formula & symmetry & method & remark & result & measured \\
\hline
BaIn₂O₄ & Fd3̄m & r2SCAN & - & theoretical minimum direct band gap 2.36 eV & BaIn2O4 (monoclinic, P21/c): band gap 2.8 eV (powder, diffuse reflectance) \\
portlandite (slaked lime) & - & HSE06+D3 & - & theoretical minimum direct band gap 6.18 eV; density ρ 2.36 g/cc; formation energy ΔEcp relative to the most competing phases -43 meV/atom & density 2.23 g/cm³ (298 K) \\
lithium tungstate & P2/c & HSE06 & - & theoretical minimum direct band gap 4.96 eV & - \\
rhombohedral BaTiO3 & R3m & HSE06 & - & theoretical minimum direct band gap 4.51 eV; density ρ 5.99 g/cc; formation energy ΔEcp relative to the most competing phases -29 meV/atom & BaTiO3 (P4mm): smallest direct gap 3.05 eV (298 K, optical absorption); BaTiO3 (perovskite, P4mm): density 6 g/cm³ (approximate) \\
sodium stannite & C2/c & HSE06 & - & theoretical minimum direct band gap 3.04 eV & - \\
La₂AgSBr₅ & Pm & r2SCAN & - & theoretical minimum direct band gap 2.73 eV & - \\
NdCuOTe & P4/nmm & HSE06 & 4f levels left out & theoretical minimum direct band gap 2.61 eV & - \\
Si₇PH₇ & P1 & HSE06 & - & theoretical minimum direct band gap 2.67 eV & - \\